DFT results

When G-phase Ta6Fe16Si7 (Fm-3m) is calculated with GGA-PBE, the mean atomic volume is 12.1 Å³ per atom.

When MgZn2O3 (No. 156) (-1.5% isotropic strain within the (0001) plane) is calculated with rigid-ion Morse (force field), the mean atomic volume is 11.6 Å³ per atom.

We ran GGA-PBE on Zr4Co7Ge6 (No. 229) (ε_[110] = +0.5%, uniaxial) and found that its mean atomic volume is 14.4 Å³ per atom.

We ran GGA-PBE on WMoIrPt (No. 25) (ε_[001] = -2%, uniaxial) and found that its mean atomic volume is 15.1 Å³ per atom.

When ScAlO3 (scandium orthoaluminate) (No. 15) (at p = 4 GPa) is calculated with GGA-PBE, the mean atomic volume is 9.5 Å³ per atom. Measurements on ScAlO3 (Pnma) at ambient pressure find a volume of 9.30 Å³/atom (293 K, diffraction).

We ran GGA-PBE on La2ZnTi3O10 (I-4m2) (-0.5% biaxial strain in the (001) plane) and found that its mean atomic volume is 12.6 Å³ per atom.

We ran GGA-PBEsol on ZrRh (No. 221) and found that its mean atomic volume is 17.2 Å³ per atom. When it is measured, the volume is 17.24 Å³/atom (diffraction).

When La2SSe2 (No. 187) is calculated with MACE-MPA-0 (machine-learned potential), the mean atomic volume is 34.9 Å³ per atom.

When Cd6ZnS7 (Cm) is calculated with Stillinger-Weber (force field), the mean atomic volume is 24.1 Å³ per atom.

We ran GGA-PBEsol on Na2LuAgI6 (No. 225) and found that its mean atomic volume is 39.7 Å³ per atom.

When cristobalite-type boron orthophosphate is calculated with SevenNet-0 (machine-learned potential), the mean atomic volume is 11.0 Å³ per atom. In the lab, it shows a volume of 10.38 Å³/atom (diffraction).

We ran GGA-PBE on MgHfO3 (magnesium hafnate) (No. 161) and found that its mean atomic volume is 11.6 Å³ per atom.

When Pb3HfNb2O9 (No. 65) (ε_[010] = +3%, uniaxial) is calculated with GGA-PBE, the mean atomic volume is 14.0 Å³ per atom.

We ran SevenNet-0 (machine-learned potential) on Na3Li3Sb2 (No. 156) and found that its mean atomic volume is 25.1 Å³ per atom.

When SbCrO3 (No. 99) (at p = 6 GPa) is calculated with GGA-PBEsol, the mean atomic volume is 11.1 Å³ per atom.

When Ta2NbSi6 (No. 21) (-1% isotropic strain within the (001) plane) is calculated with CHGNet 0.3.0 (machine-learned potential), the mean atomic volume is 14.6 Å³ per atom.

We ran SevenNet-l3i5 (machine-learned potential) on LuY (No. 221) and found that its mean atomic volume is 31.2 Å³ per atom.

We ran GGA-PBEsol on TmSb (thulium monoantimonide) (No. 225) and found that its mean atomic volume is 28.7 Å³ per atom. In the lab, it shows a volume of 29.65 Å³/atom (diffraction).

When LiNbO2 (lithium niobite) (No. 194) (at p = 1.5 GPa) is calculated with PBE+SOC, the mean atomic volume is 9.6 Å³ per atom. Experiment gives LiNbO2 (P63/mmc) at ambient pressure a volume of 9.66 Å³/atom (diffraction).

When TaMoC2 (No. 164) is calculated with SevenNet-l3i5 (machine-learned potential), the mean atomic volume is 11.4 Å³ per atom.

When fcc platinum is calculated with GFN1-xTB (tight binding), the mean atomic volume is 17.3 Å³ per atom. When it is measured, the volume is 15.09 Å³/atom (diffraction).

We ran GGA-PBE on MgO (magnesium monoxide) (No. 225) (ε_[111] = +1.5%, uniaxial) and found that its mean atomic volume is 9.7 Å³ per atom. Experimentally, unstrained MgO (Fm-3m) has a volume of 9.34 Å³/atom (diffraction).

We ran PET-MAD-S 1.6 (machine-learned potential) on ScH2F (No. 123) and found that its mean atomic volume is 15.3 Å³ per atom.

We ran r2SCAN+D3(BJ) on AgNS2 (No. 44) (at p = 4 GPa) and found that its mean atomic volume is 15.9 Å³ per atom.